We ran PBEsol on Cd2PbS2Te [I-4m2] (on the lattice of Cd2HgS2Te) and found that its calculated band gap is 0.78 eV.
We ran r2SCAN on PdSbAs [No. 31] (-0.8% biaxial strain in the (001) plane) and found that its lattice constant a is 3.919 Å, its lattice constant b is 5.080 Å, its lattice constant c is 6.356 Å, its density is 7.955 g/cm³, its mean distance to the nearest neighbour is 2.554 Å and its shortest distance from Pd to its first shell of neighbours is 2.512 Å.
We ran LDA on SnSiP$_{2}$ [No. 8] (remark: doubtful: it includes the strain energy of another functional's geometry) and found that its formation energy is 0.00 eV/atom.
We ran r2SCAN on beryllium telluride (BeTe) [No. 136] and found that its shear modulus (Hill average) is 25.93 GPa, its Young's modulus (Hill average) is 67.16 GPa, its energy relative to the zinc blende structure is 70.22 meV/atom, its Poisson's ratio (Hill average) is 0.295 and its longitudinal speed of sound in a polycrystal is 4.329 km/s.
When Zr2Cu3 [P4/nmm] is calculated with r2SCAN+SOC, the volume is 16.1 Å³/atom.
We ran PBEsol on SiGe2 [Imm2] and found that its calculated band gap is 0.44 eV.
When ZnAg$_{2}$SiSTe$_{3}$ [No. 8] is calculated with PET-OMAD-S (machine-learned potential), the formation energy is -0.17 eV/atom.
We ran SevenNet-l3i5 (machine-learned potential) on AlIn$_{5}$P$_{4}$Sb$_{2}$ [No. 156] (+1.5% uniaxial strain along [1-100]) and found that its energy relative to the unstrained cell is 1.220 meV/atom and its uniaxial stress, positive in tension is 0.921 GPa.
We ran MACE-MPA-0 (machine-learned potential) on Li2TlAlSe2S2 [C2] and found that its lowest optical phonon at the zone centre (negative if imaginary) is 61.03 cm⁻¹.
When hcp indium [No. 194] (started as Cmcm) is calculated with PBEsol, the bulk modulus is 43 GPa. When In (fct, I4/mmm) is measured, the bulk modulus is 41.1 GPa.
When Mg3La [I4/mmm] is calculated with PBEsol, the volume is 26.4 Å³/atom. As measured, Mg3La (Fm-3m) has a volume of 26.29 Å³/atom (diffraction).
We ran PBEsol on PbCdSTe [R3m] and found that its bulk modulus is 26 GPa.
When tungsten digermanide (WGe$_{2}$) [No. 139] (+0.75% uniaxial strain along [100]) is calculated with r2SCAN, the density of states within about 0.2 eV of the Fermi level is 0.207 states/eV per atom, the mean Fermi velocity is 4.601 10⁵ m/s, the energy relative to the unstrained cell is 0.762 meV/atom and the uniaxial stress, positive in tension is 2.227 GPa.
When RuY$_{2}$Si [No. 123] is calculated with r2SCAN, the calculated band gap is 0.00 eV.
When CuAuSrSi$_{2}$ [No. 119] (+1.6% uniaxial strain along [001], other dimensions held) is calculated with LDA, the density of states within about 0.2 eV of the Fermi level is 0.316 states/eV per atom.
When cristobalite-type boron arsenate (+1.2% biaxial strain in the (110) plane) is calculated with RS-DDH, the calculated band gap is 8.21 eV.
We ran r2SCAN on Al$_{2}$Ag$_{2}$MgBa [No. 164] (remark: without LO-TO splitting) and found that its highest zone-center phonon is 267 cm-1.
When Co$_{3}$NbSi$_{4}$ [No. 146] is calculated with PBEsol, the bulk modulus is 193 GPa.
We ran HSE06+D3 on XeCl2 [I4/mmm] and found that its volume is 51.0 Å³/atom.
When VO$_{3}$ [No. 182] is calculated with PBEsol+SOC (remark: doubtful: the run may have ended in a false, metastable or unconverged electronic or spin state), the density of states within about 0.2 eV of the Fermi level is 0.889 states/eV per atom and the largest spin moment on one atom is 0.000 μB.
We ran LDA on Pt$_{3}$Co [No. 166] and found that its density of states within about 0.2 eV of the Fermi level is 1.218 states/eV per atom, its mean Fermi velocity is 3.947 10⁵ m/s, its spin polarisation near the Fermi level is -21.16 % and its largest spin moment on one atom is 1.892 μB. Experiment gives Pt3Co (Cu3Au type, Pm-3m) an ordered moment of 1.64 μB (for Co, atomically ordered).
We ran PBEsol on HfNi5 [F-43m] and found that its lowest optical phonon at the zone centre (negative if imaginary) is 115.6 cm⁻¹.
When InSeS2 [P1] is calculated with rVV10, the volume is 26.7 Å³/atom.
We ran r2SCAN on Na2InGaSe4 [I-4] and found that its electron effective mass is 0.24 m_e.